DFT results

r2SCAN predicts that Cu2SiO3 [Amm2] has a calculated minimum direct band gap of 1.97 eV.

HSE06 predicts that Cs₈PdI₆ [Fm-3m, #225] has a calculated minimum direct band gap of 1.81 eV and a calculated band gap including spin-orbit coupling of 1.77 eV.

HSE06 predicts that MgTaCoZn [F-43m, #216] has a calculated minimum direct band gap of 1.18 eV and a calculated band gap including spin-orbit coupling of 0.82 eV.

HSE06 gives Cu2MgSiTe4 [Pc] a calculated minimum direct band gap of 1.58 eV.

HSE06 predicts that Na2InTi(PO4)3 [Cc] has a calculated minimum direct band gap of 4.16 eV and a calculated band gap including spin-orbit coupling of 4.15 eV.

HSE06 gives Be2TeSe [P41212] a calculated minimum direct band gap of 3.31 eV.

HSE06 predicts that Tl2ReTc3O16 [P-1] has a calculated minimum direct band gap of 2.84 eV and a calculated band gap including spin-orbit coupling of 2.85 eV.

HSE06 predicts that TlScW₂O₈ [P-3m1, #164] has a calculated minimum direct band gap of 5.28 eV and a calculated band gap including spin-orbit coupling of 5.15 eV.

HSE06 predicts that K₂BeTiO₄ [Pca2₁, #29] has a calculated minimum direct band gap of 6.30 eV.

HSE06 predicts that Nd₂Si₂O₇ [P4₁2₁2, #92] (remark: 4f levels left out) has a calculated minimum direct band gap of 6.29 eV and a calculated band gap including spin-orbit coupling of 6.22 eV.

HSE06 gives Na₄P₂Se₆ [C2/m, #12] a calculated minimum direct band gap of 2.77 eV and a calculated band gap including spin-orbit coupling of 2.72 eV.

HSE06 predicts that Sr₂BiTaO₆ [P2₁/c, #14] has a calculated minimum direct band gap of 3.61 eV, a calculated band gap including spin-orbit coupling of 2.84 eV, a density of 7.50 g cm⁻³ and a signed distance to the hull of all other phases (positive above) of 40 meV per atom.

HSE06 gives B₄As₃P [Pmn2₁, #31] a calculated minimum direct band gap of 1.78 eV and a calculated band gap including spin-orbit coupling of 1.63 eV.

HSE06 predicts that Al4GeSb2Te [I-42m] has a calculated minimum direct band gap of 1.58 eV and a calculated band gap including spin-orbit coupling of 1.39 eV.

HSE06 gives Ca₂Gd₃Bi₃TeO₁₃ [C2/m, #12] a calculated minimum direct band gap of 2.29 eV.

r2SCAN+U predicts that CaYNiTaO₆ [Pc, #7] has a calculated minimum direct band gap of 4.06 eV.

HSE06 gives MgCdS2 [R32] a calculated minimum direct band gap of 3.08 eV, a calculated band gap including spin-orbit coupling of 3.07 eV, a density of 2.81 g cm⁻³ and a signed distance to the hull of all other phases (positive above) of 91 meV per atom.

HSE06 predicts that K₂B₃N₄H [P2₁/c, #14] has a calculated minimum direct band gap of 3.27 eV.

HSE06 predicts that Mg3Sc4O6N2 [I4/mmm] has a calculated minimum direct band gap of 2.60 eV.

HSE06 predicts that CuC₂N₃ [Cmcm, #63] has a calculated minimum direct band gap of 3.62 eV.

HSE06 predicts that HfMo₂O₈ [C222, #21] has a calculated minimum direct band gap of 1.41 eV, a density of 5.87 g cm⁻³ and a signed distance to the hull of all other phases (positive above) of 123 meV per atom.

HSE06 gives TlCd₂O₂(BO₃) [C2/m, #12] a calculated minimum direct band gap of 1.51 eV and a calculated band gap including spin-orbit coupling of 1.51 eV.

HSE06 predicts that rhombohedral KNbO3 [R3m] has a calculated minimum direct band gap of 4.87 eV and a density of 4.61 g cm⁻³. Measurements on KNbO3 (distorted perovskite, Amm2) find a density of 4.62 g/cm³.

HSE06 gives NaCaGd₃Bi₂Te₂O₁₃ [C2/m, #12] a calculated minimum direct band gap of 1.90 eV.

r2SCAN+rVV10 predicts that RbScTe₂ [R-3m, #166] has a calculated minimum direct band gap of 1.64 eV.

HSE06 gives B2 RbBr a calculated minimum direct band gap of 5.57 eV. As measured, RbBr (Fm-3m) has a band gap of 7.5 eV (at an uncertain temperature).

HSE06 gives LiTaO₃ [Pnma, #62] a calculated minimum direct band gap of 4.27 eV. Experimentally, LiTaO3 (R3c) has a smallest direct gap of 4.9 eV (298 K).

HSE06+D3 gives AlPS₄ [I-4, #82] a calculated minimum direct band gap of 3.77 eV and a density of 2.44 g cm⁻³.

HSE06 gives Mg₂ScTaO₆ [R3, #146] a calculated minimum direct band gap of 6.30 eV, a density of 5.62 g cm⁻³ and a signed distance to the hull of all other phases (positive above) of 14 meV per atom.

HSE06 gives Rb₃Ac₂AuS₄ [P2₁/c, #14] a calculated minimum direct band gap of 1.80 eV and a calculated band gap including spin-orbit coupling of 1.79 eV.

HSE06 gives Cs₂Pt(CN)₄ [I4/mcm, #140] a calculated minimum direct band gap of 1.50 eV and a calculated band gap including spin-orbit coupling of 1.37 eV.

HSE06 gives MoO3 [P212121] a calculated minimum direct band gap of 3.11 eV. As measured, MoO3 (orthorhombic alpha-MoO3, Pnma) has a smallest direct gap of 3.2 eV (nanostructure, diffuse reflectance spectroscopy).